Pd2AgZn (Fm-3m, cubic)
functional: HISS
density of states within about 0.4 eV of the Fermi level: 0.165 states/eV per atom

Tl2ZnI4 (P21, monoclinic), neutral I vacancy defect (site 2 of 4), 28-atom cell
functional: r2SCAN meta-GGA
mean outward shift of the defect site's first shell of neighbours: 1.352 Å
largest shift of a host atom: 1.387 Å

Sr2Zn2Sb2O (P63/mmc)
functional: TASK
theoretical widest gap near the Fermi level: 1.444 eV
theoretical gap between filled and empty levels: 1.444 eV

FeSi2 (1 1 0) surface (Fm-3m, cubic), 5.7 Å film
functional: DFT-LDA
density of states within about 0.2 eV of the Fermi level: 0.681 states/eV per atom

delta-GaSe (P63mc), sheet, 2 layers
functional: PBEsol+D3(BJ)
theoretical smallest direct gap: 1.698 eV
expt.: GaSe (P63mc): band gap = 2.3 eV (film, 3 layers, 77 K, scanning tunnelling spectroscopy)

Au
functional: DFT (PBEsol)
density of states within about 0.2 eV of the Fermi level: 0.284 states/eV per atom
mean Fermi velocity: 13.37 10⁵ m/s

CuSnSbSe3 (0 1 0) surface (P21/m, monoclinic), 6.0 Å film
functional: DFT (PBEsol)
electron affinity: 4.20 eV

NbF4 (I4/mmm, tetragonal), 2D sheet, 2 layers
functional: r²SCAN+D3(BJ)
cleavage energy: 0.42 J/m²

Lu4ZrTi3O14 (R-3m)
functional: r2SCAN meta-GGA
volume: 11.8 Å³ per atom

3C-AlN, Al-site Au, 1 in 16
functional: r²SCAN+rVV10
substitution energy: 8.35 eV

InGa2Al5As8 (Cm, monoclinic), Al-site Zn (site 1 of 5), 1 in 10
functional: PET-OMAD-S+D3(BJ) (machine-learned potential)
substitution energy: 0.87 eV

Sr2IrCoSi2 (P-4m2), neutral Ar interstitial, 24-atom cell, from the pure elements
functional: HSE06 hybrid DFT
remark: doubtful: it includes the strain energy of another functional's geometry
defect formation energy: 1.93 eV

Al2MoO6 (1 0 0) surface (P42/mnm, tetragonal), 4.5 Å film
functional: HSE12s
electron affinity: 5.49 eV

Hf2PdAu3 (P4mm)
functional: r²SCAN+rVV10+SOC
density of states within about 0.2 eV of the Fermi level: 0.234 states/eV per atom

PdNiCuIn2 (11-20) surface (P3m1, trigonal), 4.3 Å film
functional: r2SCAN meta-GGA
remark: doubtful
density of states within about 0.2 eV of the Fermi level: 0.616 states/eV per atom

Hf2NiAl3 (P63/mmc, hexagonal)
functional: HSE06 hybrid DFT
density of states within about 0.4 eV of the Fermi level: 0.602 states/eV per atom

CaMgSb2 (1 0 0) surface (Pmmn, orthorhombic), 4.4 Å film
functional: vdW-DF-cx
remark: doubtful: it includes the strain energy of another functional's geometry
surface energy: 0.68 J/m²

Ca2MnPt4Ga3 (P-4m2, tetragonal), neutral N interstitial, 30-atom cell, from the pure elements
functional: r²SCAN+rVV10
remark: doubtful: it includes the strain energy of another functional's geometry
defect formation energy: 0.67 eV

C15 TaV2 (Fd-3m, cubic), vanadium-site Zn, 1 in 16
functional: r2SCAN meta-GGA
lattice constant a: 7.105 Å
mean distance from the doped site to its 6 nearest neighbours: 2.553 Å
change in volume per atom: 0.097 %

Sc5Ir6Sn (C2/m, monoclinic)
functional: r2SCAN meta-GGA
lattice constant a: 8.039 Å
lattice constant b: 13.36 Å
lattice constant c: 4.453 Å

RuRhZnSn (F-43m, cubic)
functional: DFT (PBEsol)
density of states within about 0.4 eV of the Fermi level: 0.362 states/eV per atom

Ca2LaIr (0 1 0) surface (Pnma, orthorhombic), 14.4 Å film
functional: DFT (PBEsol)
work function: 2.64 eV

Nb5SiAs2 (C2/c)
functional: r2SCAN meta-GGA
lattice constant a: 11.31 Å
lattice constant b: 10.08 Å
lattice constant c: 5.124 Å

ordered CdS0.4Se0.6 (1 0 0) surface (C2, monoclinic), 18.9 Å film
functional: DFT (PBEsol)
theoretical smallest direct gap: 0.672 eV